When tetragonal NbTa2W3 (space group P4/mmm) is calculated with PET-MAD-S 1.6 (machine-learned potential) (remark: without LO-TO splitting), the highest-frequency Γ mode without LO–TO splitting is 205 cm^-1.
We ran HSE06+D3(BJ) on monoclinic VF5 (space group Cc) (under 2 GPa pressure) (remark: without LO-TO splitting) and found that its highest-frequency Γ mode without LO–TO splitting is 876 cm^-1.
We ran DFT-PBEsol on Ga2At3 (space group I41/amd) (-0.75% biaxial strain in the (110) plane) (remark: without LO-TO splitting) and found that its highest-frequency Γ mode without LO–TO splitting is 122 cm^-1.
We ran DFT-r2SCAN on hexagonal KNbSe2 (space group P63/mmc) (remark: without LO-TO splitting) and found that its highest-frequency Γ mode without LO–TO splitting is 304 cm^-1.
When YCoAl2 (space group Cmcm) is calculated with DFT-PBEsol (remark: without LO-TO splitting), the highest-frequency Γ mode without LO–TO splitting is 347 cm^-1.
We ran DFT-r2SCAN on ZrTi2AgN (space group P4/mmm) (+1% uniaxial strain along [110]) (remark: without LO-TO splitting) and found that its highest-frequency Γ mode without LO–TO splitting is 603 cm^-1.
We ran DFT-PBEsol on La2Ag2O5 (space group C2/m) (-4.5% biaxial strain in the (100) plane) (remark: without LO-TO splitting) and found that its highest-frequency Γ mode without LO–TO splitting is 647 cm^-1.
When cubic Na3TeF (space group Pm-3m) ((001) in-plane biaxial strain of -0.8%) is calculated with WC (remark: without LO-TO splitting), the highest-frequency Γ mode without LO–TO splitting is 260 cm^-1.
When W2AlC (space group P63/mmc) is calculated with DFT-HSE06 (remark: without LO-TO splitting), the highest-frequency Γ mode without LO–TO splitting is 711 cm^-1.
When orthorhombic Sc2FeRuIn2 (space group Amm2) (+3.6% [100] uniaxial strain, lateral dimensions fixed) is calculated with MACE-MPA-0 (machine-learned potential) (remark: without LO-TO splitting), the highest-frequency Γ mode without LO–TO splitting is 225 cm^-1.
When rhombohedral NaSbSe2 (space group R-3m) is calculated with DFT-PBEsol (remark: without LO-TO splitting), the highest-frequency Γ mode without LO–TO splitting is 190 cm^-1.
We ran rVV10 on Cd4Cl3FAt4 (space group I-42m) (remark: without LO-TO splitting) and found that its highest-frequency Γ mode without LO–TO splitting is 281 cm^-1.
We ran PET-MAD-S 1.6 (machine-learned potential) on tetragonal NbMo2 (space group P4/nmm) (remark: without LO-TO splitting) and found that its highest-frequency Γ mode without LO–TO splitting is 225 cm^-1.
When tetragonal K2CdGeTe4 (space group I-4) is calculated with DFT-PBEsol (remark: without LO-TO splitting), the highest-frequency Γ mode without LO–TO splitting is 224 cm^-1.
When tetragonal LiNi2P2 (space group I4/mmm) is calculated with SG4 (remark: without LO-TO splitting), the highest-frequency Γ mode without LO–TO splitting is 504 cm^-1.
We ran DFT (LDA) on tetragonal Sc3ZnAl2 (space group P4/mmm) (remark: without LO-TO splitting) and found that its highest-frequency Γ mode without LO–TO splitting is 296 cm^-1.
When Ba4Pb2BiAsSb2 (space group Pm) (on the lattice of Ba4Hg2BiAsSb2) is calculated with PET-MAD-S 1.6 (machine-learned potential) (remark: without LO-TO splitting), the highest-frequency Γ mode without LO–TO splitting is 166 cm^-1.
When hexagonal Pt2Te (space group P63/mmc) (+4.5% [1-100] uniaxial strain) is calculated with DFT-PBEsol (remark: without LO-TO splitting), the highest-frequency Γ mode without LO–TO splitting is 166 cm^-1.
When orthorhombic K2PtSe2 (space group Immm) ([100], [010] shear strain component = +1.5%) is calculated with DFT-r2SCAN (remark: without LO-TO splitting), the highest-frequency Γ mode without LO–TO splitting is 215 cm^-1.
When orthorhombic SrVNO2 (space group Ima2) (in the SrNbNO2 lattice) is calculated with DFT-HSE06 (remark: without LO-TO splitting), the highest-frequency Γ mode without LO–TO splitting is 990 cm^-1.
We ran PET-OMAD-S (machine-learned potential) on triclinic ordered Zn0.5Cd0.5SnP1.5Sb0.5 (space group P1) (remark: without LO-TO splitting) and found that its highest-frequency Γ mode without LO–TO splitting is 326 cm^-1.
We ran r2SCAN+D3(BJ) on CdTiTeO6 (space group P312) (remark: without LO-TO splitting) and found that its highest-frequency Γ mode without LO–TO splitting is 698 cm^-1.
We ran DFT-r2SCAN on tetragonal NiCuSn4 (space group P4/mmm) ([110], [001] shear strain component = +3.6%) (remark: without LO-TO splitting) and found that its highest-frequency Γ mode without LO–TO splitting is 173 cm^-1.
We ran DFT-r2SCAN on tetragonal Ba2HfS2Se2 (space group I4/mmm) (+2.4% equibiaxial strain in (001), other strain components zero) (remark: without LO-TO splitting) and found that its highest-frequency Γ mode without LO–TO splitting is 292 cm^-1.
We ran DFT-PBEsol on rhombohedral TlBiSe2 (space group R3m) (remark: without LO-TO splitting) and found that its highest-frequency Γ mode without LO–TO splitting is 149 cm^-1.
We ran PET-OMAD-S (machine-learned potential) on trigonal Ca3Cd2Cu2As4 (space group P-3m1) (remark: without LO-TO splitting) and found that its highest-frequency Γ mode without LO–TO splitting is 233 cm^-1.
We ran DFT (LDA) on hexagonal ZnTe (space group P6422) ((11-20) in-plane biaxial strain of -1.2%) (remark: without LO-TO splitting) and found that its highest-frequency Γ mode without LO–TO splitting is 217 cm^-1. Experimentally, unstrained ZnTe (F-43m) has a highest zone-centre phonon of 176.8 cm⁻¹ (inelastic neutron scattering at room temperature).
When tetragonal Ti2NiAu (space group P4mm) ((100) in-plane biaxial strain of -2.4%) is calculated with MACE-MPA-0 (machine-learned potential) (remark: without LO-TO splitting), the highest-frequency Γ mode without LO–TO splitting is 288 cm^-1.
We ran DFT-PBEsol on orthorhombic Ca2MgAsSb (space group Cmc21) (under 4 GPa pressure) (remark: without LO-TO splitting) and found that its highest-frequency Γ mode without LO–TO splitting is 311 cm^-1.
We ran DFT-r2SCAN on cubic CaZrCl6 (space group Fm-3m) (remark: without LO-TO splitting) and found that its highest-frequency Γ mode without LO–TO splitting is 354 cm^-1.
When trigonal Zn3Se2Te (space group P3m1) is calculated with Stillinger-Weber (force field) (remark: without LO-TO splitting), the highest-frequency Γ mode without LO–TO splitting is 323 cm^-1.
When CsCl-type YZn (under 0.5 GPa pressure) is calculated with DFT-PBEsol (remark: without LO-TO splitting), the highest-frequency Γ mode without LO–TO splitting is 147 cm^-1.